Simulation summary

SrHBr (strontium hydride bromide) in P4/nmm | a calculation of Eu²⁺'s light (r²SCAN+U ΔSCF and a learned potential's force constants) | Eu²⁺ emission bandwidth at room temperature 359 meV